## GaAl5As2P4 (space group Cm, No. 8), Se substituting for P (site 2 of 4), 1 of 12 replaced
PBE results
unit-cell edge length a: 13.45 angstrom
unit-cell parameter b: 3.660 angstrom
lattice constant c: 8.750 angstrom
average distance from the dopant site to its 6 nearest neighbors: 2.715 angstrom
relative change in mean atomic volume: 0.957 %

## Sc2Al (space group P6_3/mmc, No. 194), Ga substituting for Al, 1 of 12 replaced
PBE results
unit-cell edge length a: 4.894 angstrom
lattice constant c: 6.157 angstrom
average distance from the dopant site to its 11 nearest neighbors: 3.088 angstrom
relative change in mean atomic volume: -0.275 %

## Pt2GeSi (space group Pmn21)
PBEsol results
unit-cell edge length a: 3.638 angstrom
unit-cell parameter b: 5.707 angstrom
lattice constant c: 5.982 angstrom
calculated density: 13.13 g/cm^3
nearest-neighbor distance averaged over all atoms: 2.458 angstrom
smallest interatomic separation: 2.420 angstrom

## AuBe5-type LuCu5
PBE results
unit-cell edge length a: 6.996 angstrom
measured: a = 6.97 Å (powder)

## Ti (space group Fm-3m)
PBEsol results
unit-cell edge length a: 4.057 angstrom
measured: Ti (fcc, Fm-3m): a = 4.02 Å (film, nanostructure, nanocrystalline, initial growth stage, ion-beam sputtered)

## 21R-carborundum, Al substituting for Si (site 6 of 7), Al doping level: 14.3%
PBE results
unit-cell edge length a: 3.101 angstrom
lattice constant c: 54.16 angstrom
average distance from the dopant site to its 4 nearest neighbors: 2.002 angstrom
relative change in mean atomic volume: 2.326 %

## ZrTi2TaSi8 (space group Pmm2, No. 25)
r²SCAN results
unit-cell edge length a: 3.572 angstrom
unit-cell parameter b: 3.601 angstrom
lattice constant c: 13.96 angstrom

## CoNiSi4 (space group R-3m)
r²SCAN results
unit-cell edge length a: 3.769 angstrom
lattice constant c: 18.49 angstrom

## Pt3Ni5Si8 (space group Cm, No. 8)
PBE results
unit-cell edge length a: 11.66 angstrom
unit-cell parameter b: 6.904 angstrom
lattice constant c: 5.348 angstrom

## Hg2P3Cl (space group C2/c, No. 15)
PBEsol results
unit-cell edge length a: 7.844 angstrom
unit-cell parameter b: 8.807 angstrom
lattice constant c: 7.584 angstrom
calculated density: 6.790 g/cm^3
nearest-neighbor distance averaged over all atoms: 2.412 angstrom
angle between the a and c axes of the conventional cell: 98.59 degrees
measured: a = 7.834, b = 8.844 Å (crystal structure refinement, on the paper's own axes)

## Al2AsPO8 (space group I-4, No. 82)
PBEsol results
unit-cell edge length a: 7.184 angstrom
lattice constant c: 14.99 angstrom

## MgSn5O6 (space group Cm)
PBE+D3(BJ) results
unit-cell edge length a: 10.83 angstrom
unit-cell parameter b: 5.431 angstrom
lattice constant c: 7.182 angstrom

## ordered Ta0.25Nb0.75As0.5P0.5 (space group Pmm2, No. 25)
PBEsol results
unit-cell edge length a: 3.371 angstrom
unit-cell parameter b: 3.379 angstrom
lattice constant c: 11.47 angstrom

## w-boron nitride (space group P6_3mc, No. 186), (0001) biaxial strain, ε∥ = +1.5%
PBE results
unit-cell edge length a: 2.594 angstrom
lattice constant c: 4.217 angstrom
measured: unstrained BN (w-BN, P63mc): a = 2.55, c = 4.213 Å (298 K, X-ray structural analysis)

## CsRbSCl6 (space group F-43m, No. 216), Se substituting for S, 1 of 4 replaced
PBEsol results
unit-cell edge length a: 10.04 angstrom
average distance from the dopant site to its 6 nearest neighbors: 2.407 angstrom
relative change in mean atomic volume: 0.809 %

## phenacite-type germanium(IV) nitride, Al substituting for Ge, Al doping level: 8.33%
PBEsol results
unit-cell edge length a: 8.073 angstrom
lattice constant c: 3.076 angstrom
average distance from the dopant site to its 4 nearest neighbors: 1.851 angstrom
relative change in mean atomic volume: 0.352 %

## ordered Ga0.6Al0.4P0.6As0.4 (space group Cm, No. 8), Si substituting for Ga (next to 4 As), 1 of 9 replaced
PBEsol results
unit-cell edge length a: 6.783 angstrom
unit-cell parameter b: 3.920 angstrom
lattice constant c: 16.07 angstrom
average distance from the dopant site to its 4 nearest neighbors: 2.375 angstrom
relative change in mean atomic volume: -0.256 %

## Hf5SiN8 (space group F-43m, No. 216)
PBE results
unit-cell edge length a: 8.908 angstrom

## RuCoGeSi, (100) film, about 14 Å thick (on the ordered crystal's own axes)
PBEsol results
unit-cell edge length a: 4.647 angstrom
unit-cell parameter b: 4.678 angstrom
nearest-neighbor distance averaged over all atoms: 2.326 angstrom
vertical height h between the lowest and highest atoms: 12.87 angstrom

## CdAs2 (cadmium diarsenide) (space group I4_122, No. 98)
r²SCAN results
unit-cell edge length a: 8.058 angstrom
lattice constant c: 4.714 angstrom
measured: a = 7.95, c = 4.67 Å (powder, X-ray diffraction)

## sphalerite (zinc(II) sulfide)
PBEsol results
unit-cell edge length a: 5.352 angstrom
calculated density: 4.221 g/cm^3
nearest-neighbor distance averaged over all atoms: 2.318 angstrom
mean interatomic distance between zinc and its 4 nearest neighbouring atoms: 2.318 angstrom
measured: a = 5.42 Å (zinc blende, 300 K), density 4.087 g/cm³ (cubic (-43m), single crystal)

## ScInSi2O7 (space group C2), N substituting for O (site 3 of 4), 14.3% N
PBEsol results
unit-cell edge length a: 6.616 angstrom
unit-cell parameter b: 8.648 angstrom
lattice constant c: 4.781 angstrom
average distance from the dopant site to its 2 nearest neighbors: 1.680 angstrom
relative change in mean atomic volume: 1.836 %

## B2NP (space group Cm), O substituting for N (site 1 of 3), 1 in 8
PBE results
unit-cell edge length a: 10.40 angstrom
unit-cell parameter b: 5.807 angstrom
lattice constant c: 5.888 angstrom
average distance from the dopant site to its 4 nearest neighbors: 1.840 angstrom
relative change in mean atomic volume: -0.908 %

## SnSiO4 (space group C2221), Ta substituting for Sn, 1 in 4
PBEsol results
unit-cell edge length a: 7.544 angstrom
unit-cell parameter b: 7.455 angstrom
lattice constant c: 7.488 angstrom
average distance from the dopant site to its 4 nearest neighbors: 1.849 angstrom
relative change in mean atomic volume: 7.974 %